According to MACE-MPA-0 (machine-learned potential), MgAs2O6 [P-421m] has a volume per atom of 10.3 Å3/atom.
According to WC, Na₂TaNbO₆ [R3] (at 4 GPa) (remark: doubtful) has a reciprocal of the direction-averaged inverse hole effective mass of 4.787 m_0.
According to r²SCAN, InBi [P6₃mc] (remark: doubtful: it includes the strain energy of another functional's geometry) has a relative energy vs. the Immm polymorph of -80.50 meV atom⁻¹.
According to HSE06@PBE, a nanosheet of HfSn₂S₅Se (-0.75% biaxial strain in its plane) has a calculated band gap Eg of 1.52 eV.
At the LDA level, ordered Sn₀.₅Ge₀.₅O [Cmc2₁] shows a calculated Eg^dir of 2.073 eV.
At the GGA-PBEsol level, ZrTiC2 [P4/mmm] shows a ΔEf of -0.83 eV atom⁻¹.
According to PBE+D2, CuO [P4₂/mmc] has a N(E) within ~0.2 eV of EF of 0.551 states/eV per atom and a mean magnitude of the group velocity on the Fermi surface of 3.006 10⁵ m/s.
According to PET-MAD-S 1.6 (machine-learned potential), B2 AgLa has a volume per atom of 27.3 Å3/atom. When AgLa (Pm-3m) is measured, the volume is 26.58 Å³/atom (diffraction).
According to BLYP, MnZnSe₂ [P3m1] (-0.8% biaxial strain in the (11-20) plane) has a volume per atom of 25.9 Å3/atom.
At the PBEsol+D3(BJ) level, α-BeO (-1.6% uniaxial strain along [0001]) shows a volume per atom of 6.8 Å3/atom. In the lab, unstrained BeO (P63mc) shows a volume of 6.90 Å³/atom (diffraction).
According to PET-OMat-S (machine-learned potential), PbCdSTe [R3m] has a ΔEf of -0.40 eV atom⁻¹.
According to SevenNet-0 (machine-learned potential), ZrTi₂NbO₈ [P1̄] has a lowest zone-center optical phonon frequency (negative if imaginary) of -108.8 cm^-1.